monoclinic MnMoGe2 (P21, No. 4), -2% biaxial strain in the (001) plane
functional: GGA-PBE
density of states within about 0.2 eV of the Fermi energy: 0.591 states/eV per atom
near-EF spin polarization: 3.68 %
maximum atom-resolved spin moment: 2.517 Bohr magnetons
strain energy: 11.83 meV per atom
mean biaxial stress (tension positive): -6.454 GPa

Al (Fm-3m)
functional: rev-vdW-DF2
density of states within about 0.2 eV of the Fermi energy: 0.387 states/eV per atom
mean carrier speed at the Fermi energy: 15.24 10⁵ m/s
VRH shear modulus G: 26.21 GPa
VRH-averaged elastic modulus E: 70.24 GPa
elastic constant C11: 103.3 GPa
elastic constant C12: 57.87 GPa
experiment: shear modulus 26 GPa (bulk), Young's modulus 68 GPa, C11 106.8 GPa (fcc, single crystal), C12 60.8 GPa (fcc, single crystal)

Nb2SSe3, freestanding sheet, on the lattice of Re2SSe3
functional: r²SCAN
density of states within about 0.2 eV of the Fermi energy: 0.931 states/eV per atom

tetragonal CuPTe2 (P-4m2, No. 115)
functional: GGA-PBEsol
density of states within about 0.2 eV of the Fermi energy: 0.319 states/eV per atom
mean carrier speed at the Fermi energy: 6.050 10⁵ m/s

Ni
functional: LAK
density of states within about 0.2 eV of the Fermi energy: 1.160 states/eV per atom
mean carrier speed at the Fermi energy: 3.645 10⁵ m/s
near-EF spin polarization: -77.79 %
maximum atom-resolved spin moment: 0.849 Bohr magnetons
experiment: ordered moment 0.6 μB (for Ni, reduced to saturation at 0 K)

tetragonal Fe4CoPt5 (P4/mmm, No. 123), -0.75% uniaxial strain along [100]
functional: GGA-PBEsol
density of states within about 0.2 eV of the Fermi energy: 0.734 states/eV per atom
near-EF spin polarization: -41.66 %
maximum atom-resolved spin moment: 2.871 Bohr magnetons
uniaxial stress σ (positive in tension): -3.023 GPa

tetragonal La2FeAlO6 (P4/mmm, No. 123)
functional: GGA-PBE
density of states within about 0.2 eV of the Fermi energy: 0.277 states/eV per atom
near-EF spin polarization: -57.63 %

trigonal IrCuAl2 (P3m1, No. 156), on the lattice of NiCuAl2
functional: GGA-PBE
density of states within about 0.2 eV of the Fermi energy: 0.384 states/eV per atom
mean carrier speed at the Fermi energy: 6.691 10⁵ m/s

rhombohedral LiOsO3 (R-3c, No. 167), -1.5% biaxial strain in the (0001) plane
functional: GGA-PBEsol
density of states within about 0.2 eV of the Fermi energy: 0.552 states/eV per atom
strain energy: 4.234 meV per atom
mean biaxial stress (tension positive): -4.455 GPa

cubic CaLaTi2O6 (Fm-3m, No. 225), on the lattice of CaLaRu2O6
functional: r²SCAN
density of states within about 0.2 eV of the Fermi energy: 0.267 states/eV per atom

monoclinic Ga2Al2N3Sb (Pm, No. 6)
functional: LAK
density of states within about 0.2 eV of the Fermi energy: 0.086 states/eV per atom

trigonal GaAlNAs (P3m1, No. 156), on the lattice of GaAlNP
functional: LAK
density of states within about 0.2 eV of the Fermi energy: 0.043 states/eV per atom

tetragonal Mo2BC (I-4m2, No. 119), +2% biaxial strain in the (001) plane
functional: GGA-PBEsol
density of states within about 0.2 eV of the Fermi energy: 0.473 states/eV per atom
strain energy: 11.58 meV per atom
mean biaxial stress (tension positive): 9.784 GPa

WOS (Cmmm), +2% uniaxial strain along [100], other dimensions held
functional: LAK
density of states within about 0.2 eV of the Fermi energy: 0.324 states/eV per atom

Pt3TeSSe4 (Cm)
functional: DFT-LDA
density of states within about 0.2 eV of the Fermi energy: 0.192 states/eV per atom

orthorhombic CoCuAl2 (Cmme, No. 67), -1.5% biaxial strain in the (001) plane
functional: GGA-PBE
density of states within about 0.2 eV of the Fermi energy: 0.107 states/eV per atom
strain energy: 6.901 meV per atom

cubic MoTi2Al (Fm-3m, No. 225)
functional: DFT-LDA
density of states within about 0.2 eV of the Fermi energy: 0.718 states/eV per atom
mean carrier speed at the Fermi energy: 3.153 10⁵ m/s
VRH shear modulus G: 45.81 GPa
VRH-averaged elastic modulus E: 126.0 GPa
elastic constant C11: 225.3 GPa
elastic constant C12: 140.9 GPa

rhombohedral Co3Au3Sn2 (R-3m, No. 166)
functional: DFT-LDA
density of states within about 0.2 eV of the Fermi energy: 1.072 states/eV per atom
near-EF spin polarization: -57.73 %
maximum atom-resolved spin moment: 1.588 Bohr magnetons

Li2MnCoP2 (P-4m2)
functional: AM05
density of states within about 0.2 eV of the Fermi energy: 0.521 states/eV per atom

cubic Cu2IrGa (Fm-3m, No. 225), at 20 GPa
functional: TPSS
density of states within about 0.2 eV of the Fermi energy: 0.407 states/eV per atom
mean carrier speed at the Fermi energy: 7.337 10⁵ m/s

Ti2Te3S, freestanding sheet, +3% biaxial strain in its plane
functional: r²SCAN
remark: doubtful
density of states within about 0.2 eV of the Fermi energy: 0.277 states/eV per atom

tetragonal KNi2Se2 (I4/mmm, No. 139), +0.8% biaxial strain in the (001) plane
functional: DFT-LDA
density of states within about 0.2 eV of the Fermi energy: 1.046 states/eV per atom

rhombohedral GaAlNSb (R3m, No. 160)
functional: r²SCAN+rVV10
density of states within about 0.2 eV of the Fermi energy: 0.198 states/eV per atom
mean carrier speed at the Fermi energy: 10.96 10⁵ m/s

rhombohedral LaTiAl2O6 (R32, No. 155), at 8 GPa
functional: GGA-PBE
density of states within about 0.2 eV of the Fermi energy: 0.278 states/eV per atom
near-EF spin polarization: 100 %
maximum atom-resolved spin moment: 0.920 Bohr magnetons